Calculated properties

compound & space group & system & expt. & method & remark & result \\
\hline
Y₂CO & R-3m & (10-10) facet, slab thickness = 6.0 Å & - & PBEsol & - & mean distance to the nearest neighbour 2.219 Å; distance between the film's outermost nuclei 4.729 Å; shortest distance between two atoms 2.143 Å \\
Ge₃SSeTe & P3m1 & - & - & HSE06 & doubtful: the step to a band edge, which was taken from another method's bands, may not hold here & calculated band gap 0.31 eV \\
Tl₂O & R-3m & sheet, layer number N = 1 & - & r2SCAN+rVV10 & - & ionization energy 5.07 eV \\
ordered Mg₀.₆Zn₀.₄O & C2/m & (1 0 0) facet, slab thickness = 8.6 Å & - & rigid-ion Morse (force field) & - & surface energy 2.78 J/m2 \\
NaCl-type SnSe & - & - & volume = 27.27 Å³/atom (diffraction) & PBEsol & - & volume 26.2 Å³/atom \\
rutile TiO2 & P42/mnm & (110) surface, 6.5 Å film & TiO2 (rutile, P42/mnm): mean surface energy = 2.2 J/m² (calorimetry) & PW91 & doubtful: it includes the strain energy of another functional's geometry & surface energy 0.28 J/m2 \\
GeSb₂Se₂Te₂ & R3m & sheet, layer number N = 1 & - & rev-vdW-DF2 & - & cleavage energy 0.38 J/m2 \\
NbC & F-43m & - & - & LDA & - & density of states within about 0.2 eV of the Fermi level 0.505 states/eV per atom; mean Fermi velocity 5.293 10⁵ m/s \\
ordered In₀.₅Ga₀.₅N & Pmc2₁ & (0 1 0) facet, slab thickness = 11.8 Å & - & PBE & - & ionization energy 5.08 eV \\
SiSe₂ & I-42d & (1 1 0) facet, slab thickness = 10.6 Å & - & PET-MAD-S 1.6 (machine-learned potential) & - & surface energy 0.54 J/m2 \\
CuMgO₃ & R-3 & (0001) facet, slab thickness = 4.6 Å & - & PET-OMat-S (machine-learned potential) & - & surface energy 1.03 J/m2 \\
HfTaN2 & P-6m2 & - & - & PET-OMAD-S (machine-learned potential) & - & elastic constant C44 135.5 GPa \\
BiBa₄Sb & I4mm & - & - & SevenNet-0 (machine-learned potential) & - & bulk modulus 20 GPa \\
BN & F-43m & - & band gap = 6.4 eV (zincblende, 300 K) & PBE & - & calculated band gap 4.54 eV \\
TiCdCl₆ & - & substitutional Hf impurity at the Ti site (Hf_{Ti}) in a sheet, 1 of 4 replaced & - & LDA & - & electron affinity 5.99 eV \\
ZnTe & - & - & longitudinal speed of sound = 3.8 km/s (298 K), Debye temperature = 220 K & LDA & - & longitudinal speed of sound in a polycrystal 3.901 km/s; transverse speed of sound in a polycrystal 2.100 km/s; elastic Debye temperature 232.9 K \\
WTaS₄ & P-6m2 & substitutional Fe impurity at the W site (Fe_{W}), 1 of 4 replaced & - & LDA & - & density of states within about 0.4 eV of the Fermi level 0.486 states/eV per atom; spin polarisation near the Fermi level 15.53 %; net spin moment of the cell 1.472 μB; largest spin moment on one atom 1.287 μB \\
ordered In₀.₂₅Ga₀.₇₅As & P-43m & neutral As-site vacancy (V_{As}), supercell of 32 atoms & In0.25Ga0.75As (alloy, F-43m): band gap = 1.18 eV (film, strained on GaAs, optical measurement) & PBEsol & - & calculated widest gap near the Fermi level 0.343 eV; calculated gap between filled and empty levels 0.000 eV \\
rocksalt PbS & - & (1 1 0) facet, slab thickness = 4.2 Å & - & PBEsol & doubtful: it includes the strain energy of another functional's geometry & surface energy 0.26 J/m2 \\
Cu₃InO₂ & R-3m & (0001) facet, slab thickness = 6.5 Å & - & RPBE & - & electron affinity 3.62 eV \\
VFeLuO₄ & R3m & neutral Fe-site vacancy (v_{Fe}), supercell of 28 atoms & - & PBE & - & density of states within about 0.4 eV of the Fermi level 0.632 states/eV per atom; spin polarisation near the Fermi level 2.65 %; net spin moment of the cell 18.64 μB; largest spin moment on one atom 3.648 μB \\
CuTi & P-6m2 & - & CuTi (P4/nmm): formation enthalpy = -22.2 kJ/mol (powder, calorimetry) & PBEsol & - & energy of formation 0.10 eV/atom \\
PbSnSb2 & R3m & (11-20) surface, 4.1 Å film & - & PBE & doubtful & density of states within about 0.2 eV of the Fermi level 0.633 states/eV per atom \\
ScGe2SbTe5 & P3m1 & neutral Te vacancy (next to 6 Ge), 36-atom cell & - & rev-vdW-DF2 & - & mean outward shift of the defect site's first shell of neighbours -0.103 Å; largest shift of a host atom 0.182 Å \\